compound; symmetry; measured; theory; remark; result
Ba2RuTiO6; P4/mmm; -; SevenNet-l3i5 (machine-learned potential); -; elastic modulus C44 87.54 GPa
rhombohedral Sb; -; C44 = 39.3 GPa (single crystal, 295 K); PET-OMAD-S (machine-learned potential); -; elastic modulus C44 31.48 GPa
AlLiP4Sn2; I-4, No. 82; -; PET-OMat-S (machine-learned potential); -; elastic modulus C44 38.57 GPa
t-Te; -; C44 = 31.4 GPa (trigonal, adiabatic), Poisson's ratio = 0.33 (hexagonal), longitudinal speed of sound = 2610 m/s (hexagonal, 293 K), transverse speed of sound = 1.41 km/s (polycrystal, 98% dense, ultrasonic pulse-echo), Debye temperature = 153 K (trigonal); PET-OMat-S (machine-learned potential); doubtful: it relaxed to a cell whose proportions differ from the given one's by over 8%; "elastic modulus C44 23.31 GPa; polycrystalline Poisson's ratio ν (Hill average) 0.291; isotropic aggregate VP 2.563 km/s; vt (polycrystal) 1.391 km/s; elastic-constant Debye temperature TD 141.1 K"